DFT results

PBE0@PBE gives Li$_{5}$SbO (F$\bar{4}$3m) a calculated energy band gap of 2.11 eV. rSCAN predicts that a free-standing 2D crystal of WSSe (same cell size and shape as TiSSe) has a calculated energy band gap of 0.94 eV. PBE predicts that a free-standing 2D crystal of ordered InTe$_{0.5}$Se$_{0.5}$ (isotropic in-plane strain of +1%) has a calculated min. direct gap of 1.147 eV. PBE0@PBE predicts that K2MgF2Cl2 (I4/mmm) has a calculated min. direct gap of 7.556 eV. r2SCAN predicts that Ge6SSe3Te2 (C2/m) (at 1.5 GPa) (remark: doubtful: the gap is so narrow that the bands may be crossed or inverted) has a calculated min. direct gap of 0.051 eV. PBE gives Rb4SnS4 (P-43m) a volume of 35.4 Å3/atom. Experimentally, Rb4SnS4 (P-43n) has a volume of 33.81 Å³/atom (294 K, diffraction). r2SCAN gives α-elemental magnesium (ε$_{biax}$ = +3% in the (10$\bar{1}$0) plane, all other strains zero) (remark: without LO-TO splitting) a highest Γ-point phonon frequency of 239 cm-1. In experiments on unstrained Mg (hcp, P63/mmc), the highest zone-centre phonon is 7.23 THz (290 K, Γ3+ mode, from force-constant fit to measured phonon data). GFN1-xTB (tight binding) gives ordered Sn$_{0.25}$Si$_{0.75}$C (P$\bar{4}$3m) (remark: doubtful) an orientationally averaged effective hole mass (harmonic average) of 1.005 m0. PBE predicts that CuRh$_{2}$ (I4/mcm) (biaxial ε$_{∥}$ = +1.5%, (100) plane) has a net magnetic moment μ of 0.61 μB/atom. r2SCAN predicts that lead(II) zirconate (Amm2) (ε$_{biax}$ = +1.6% in the (010) plane, all other strains zero) has a calculated min. direct gap of 3.370 eV. PBEsol gives rock-salt strontium monosulfide (Fm$\bar{3}$m) (+3% strain along [001], no Poisson relaxation) (remark: without LO-TO splitting) a highest Γ-point phonon frequency of 185 cm-1. In experiments on unstrained SrS (Fm-3m), the zone-centre TO phonon is 185 cm⁻¹. PW91 predicts that V$_{3}$In$_{3}$N$_{8}$ (P$\bar{6}$) has a calculated energy band gap of 0.15 eV. rSCAN gives CoAgCu2 (R-3m) a D(E) averaged from about 0.2 eV below to about 0.2 eV above E$_{F}$ of 0.500 states/eV per atom, an avg. Fermi velocity v$_{F}$ of 5.254 10⁵ m/s, a DOS spin polarization near E$_{F}$ of -47.47 % and a maximum local spin moment of 1.917 Bohr magnetons. revTPSS gives Ni$_{2}$CoFeB$_{2}$ (Fmm2) a D(E) averaged from about 0.2 eV below to about 0.2 eV above E$_{F}$ of 0.841 states/eV per atom, a DOS spin polarization near E$_{F}$ of -38.49 % and a maximum local spin moment of 2.071 Bohr magnetons. MACE-MPA-0 (machine-learned potential) predicts that Zn$_{3}$PbS$_{4}$ (P3m1) has a lowest ω$_{opt}$(Γ) (< 0 if imaginary) of 14.04 cm-1. LDA gives Ni2In-type SnMn$_{2}$ a net magnetic moment μ of 1.77 μB/atom. As measured, SnMn2 (P63/mmc) has a saturation moment per atom of 0.9 μB. PET-MAD-S 1.6 (machine-learned potential) gives half-Heusler TiPtGe (F-43m) a formation energy of -0.97 eV/atom. PBEsol predicts that Sn$_{4}$PbS$_{5}$ (I4/mmm) has a volume of 24.1 Å3/atom. MS2 gives AlIr$_{2}$Mg (Fm$\bar{3}$m) a D(E) averaged from about 0.2 eV below to about 0.2 eV above E$_{F}$ of 0.291 states/eV per atom and an avg. Fermi velocity v$_{F}$ of 9.161 10⁵ m/s. LAK predicts that Sn$_{4}$InAu$_{3}$ (P$\bar{3}$m1) has a D(E) averaged from about 0.4 eV below to about 0.4 eV above E$_{F}$ of 0.377 states/eV per atom. PET-OMAD-S (machine-learned potential) gives zinc indium selenide (I$\bar{4}$) (biaxial ε$_{∥}$ = -2%, (001) plane) a volume of 25.9 Å3/atom. In the lab, unstrained ZnIn2Se4 (I-4) shows a volume of 26.60 Å³/atom (diffraction). PBEsol gives CdBi$_{2}$O$_{4}$ (I4/mmm) (external pressure of 4 GPa) a volume of 14.5 Å3/atom. Experiment gives CdBi2O4 (I41/amd) at ambient pressure a volume of 17.49 Å³/atom (293 K, diffraction). LDA gives bcc elemental iron (Im$\bar{3}$m) a Debye characteristic temperature from elastic data of 555.8 K. In experiments on Fe (Im-3m), the Debye temperature is 464 K (α). PBEsol predicts that rhombohedral barium metatitanate (R3m) has a volume of 12.7 Å3/atom. Experimentally, it has a volume of 12.83 Å³/atom (diffraction).